Calculated properties

Task: estimate the r2SCAN+rVV10 result for K2UAsS5 (Cmc21).
Answer: nearest neighbours (As–S) 2.15 Å, nearest neighbours (U–S) 2.46 Å and nearest neighbours (K–S) 3.15 Å

Task: estimate the r2SCAN+rVV10 shifted to the HSE06 gap result for Sm(NO3)3·6H2O (P-1, triclinic).
Answer: refractive index at 589 nm (at 37° from a) 1.54, refractive index at 589 nm (at 8° from c) 1.58 and refractive index at 589 nm (at 24° from b) 1.67

Q: What does DFT (r2SCAN) give for Co2FeGe (P4/mmm)?
A: The wavelength (dip in reflectance) is 420 nm and the reflectance (dip in reflectance) is 50 %.

Task: estimate the r2SCAN+rVV10 result for Lu(HSeO3)(SeO3)·2H2O (P212121, orthorhombic).
Answer: electrons per atom (filled shells, Lu 5d) 1.2, band centre from the valence band top (filled shells, Lu 5d) -3.26 eV, electrons per atom (filled shells, Lu 4f) 14, band centre from the valence band top (filled shells, Lu 4f) -1.63 eV, electrons per atom (filled shells, H 1s) 0.4 and band centre from the valence band top (filled shells, H 1s) -6.38 eV

Task: estimate the hybrid DFT (HSE06) result for In3Sb (P63/mmc, hexagonal).
Answer: calculated band gap with spin-orbit coupling 0.00 eV

Q: What does DFT (r2SCAN) give for MgPdSn (Pnma, orthorhombic)?
A: The states at the Fermi level per eV per atom of its element (Pd 4d) is 0.17, the states at the Fermi level per eV per atom of its element (Sn 5s) is 0.051 and the states at the Fermi level per eV per atom of its element (Sn 5p) is 0.45.

Task: estimate the DFT (r2SCAN) result for Al2Cu5Sc (P4/mmm, tetragonal).
Answer: bulk modulus 127 GPa

Task: estimate the r2SCAN+rVV10 result for K3La2ScSe6 (C2/m, monoclinic).
Answer: hole mass (along a) 0.73 m_e, hole mass (along b) 0.74 m_e and hole mass (normal to the ab plane) 3.4 m_e

Q: What does DFT (r2SCAN) give for AlIrZnZr (F-43m, cubic)?
A: The volume is 16 Å³ per atom.

Task: estimate the DFT (r2SCAN) result for InLa2Rh (Pnma, orthorhombic).
Answer: electrons per atom (filled shells, In 5s) 1.2, band centre from the Fermi level (filled shells, In 5s) -5.51 eV, electrons per atom (filled shells, In 5p) 2.0 and band centre from the Fermi level (filled shells, In 5p) -1.68 eV

Q: What does DFT (r2SCAN) give for CaInPd (P-62m, hexagonal)?
A: The mean Bader charge (Ca) is 1.37 e, the mean Bader charge (Pd) is -1.27 e and the mean Bader charge (In) is -0.11 e.

Task: estimate the DFT (r2SCAN) result for Al2CLa6O (Fm-3m, cubic).
Answer: bulk modulus 65 GPa

Task: estimate the hybrid DFT (HSE06) result for Ca2N4PuSc (P2/m, monoclinic).
Answer: calculated band gap 1.7 eV

Q: What does hybrid DFT (HSE06) give for CdNa2Pb (F-43m, cubic)?
A: The calculated band gap with spin-orbit coupling is 0.00 eV.

Q: What does DFT (r2SCAN) give for TbCuIn (P-62m) (remark: metallic, and in good metals electrons carry most of the heat)?
A: The bulk over shear modulus is 1.92, the longitudinal sound speed is 3.99 km/s, the transverse sound speed is 2.21 km/s, the mean sound speed is 2.47 km/s, the Debye temperature is 266 K and the minimum lattice thermal conductivity is 0.62 W/(m K).

Task: estimate the DFT (r2SCAN) result for BaGaGe (P-6m2, hexagonal).
Answer: nearest neighbours (Ga–Ge) 2.50 Å and nearest neighbours (Ba–Ga) 3.58 Å

Q: What does DFT (r2SCAN) give for ScNiRhAu (Pmmm)?
A: The bulk modulus is 171 GPa.

Task: estimate the DFT (r2SCAN) result for Ag2O2Sr (I41/amd, tetragonal).
Answer: shear modulus 21.3 GPa, Young's modulus 58.3 GPa, Poisson ratio 0.37, density 6.68 g/cm³, hydrostatic bulk modulus 65.4 GPa and universal anisotropy index 1.6

Q: What does DFT (r2SCAN) give for silver indium tungstate (AgInW2O8) (P2/c, monoclinic)?
A: The r2SCAN gap without the coupling is 2.41 eV.
Experimentally, AgInW2O8 (P2/c) has a band gap of 3.12 eV (nanostructure, UV-vis diffuse reflectance).

Q: What does DFT (r2SCAN) give for CaO4Rh3 (Pm-3n, cubic)?
A: The hydrostatic bulk modulus is 213 GPa.

Q: What does DFT (r2SCAN) give for the 121Sb Mössbauer spectrum of MnSbO2(PO4) (Pbcn)?
A: The isomer shift against InSb (Sb) is 8.43 mm/s, the quadrupole coupling (Sb) is 4.67 mm/s, the field gradient Vzz (Sb) is -10.6 ×10²¹ V/m² and the field gradient's asymmetry (Sb) is 0.86.

Q: What does DFT (r2SCAN) give for Sc6Ni7Zn16 (Fm-3m)?
A: The interband ε2 (3 eV) is 9.7 and the interband ε2 (5 eV) is 8.9.

Task: estimate the r2SCAN+U result for PrMn7O12 (R-3).
Answer: resistivity times mean free path along worst axis 72.3 ×10⁻¹⁶ Ω m² and spin polarisation of current 100 %

Q: What does DFT (r2SCAN) give for YCoZn4 (Pmma)?
A: The states at the Fermi level is 0.47 per eV per atom.